Simulation summary

Q: What does r2SCAN+D3(BJ) give for C18H10Cl2N2 (P21/c)?
A: The V/N is 10.1 Å³/atom.
Experimentally, it has a volume of 10.05 Å³/atom (113 K, diffraction).

Task: estimate the PET-MAD-S 1.6 (machine-learned potential) result for SnPb2STe2 (I4/mmm).
Answer: V/N 32.0 Å³/atom

Q: What does PBEsol give for Pt8Co2Mn (C2/m) ((100) in-plane biaxial strain of -3%)?
A: The V/N is 13.8 Å³/atom.

Task: estimate the r2SCAN result for Sn2Se3 (tin sesquiselenide) (C2/c).
Answer: V/N 28.8 Å³/atom

Task: estimate the BEEF-vdW result for SnRh (P213) (under 3 GPa).
Answer: V/N 17.5 Å³/atom
In experiments on SnRh (P213) at ambient pressure, the volume is 16.92 Å³/atom (diffraction).

Task: estimate the rMS-RPBEl result for Ir2LaGeSi (I4mm).
Answer: V/N 17.9 Å³/atom

Task: estimate the PBEsol result for AgTbLa2 (Imm2) (remark: not the ground state).
Answer: V/N 28.6 Å³/atom

Q: What does PBEsol give for Mn2LaBaS5 (P4/mmm) (under 4 GPa)?
A: The V/N is 19.7 Å³/atom.

Task: estimate the PBEsol result for GeIn2Te4 (I-4m2).
Answer: V/N 29.3 Å³/atom

Q: What does vdW-DF2 give for SnAgSr (P-62m)?
A: The V/N is 30.3 Å³/atom.

Task: estimate the rVV10 result for fcc argon (Fm-3m).
Answer: V/N 34.3 Å³/atom

Task: estimate the PBEsol result for Mg2SnF6 (P-62m).
Answer: V/N 13.5 Å³/atom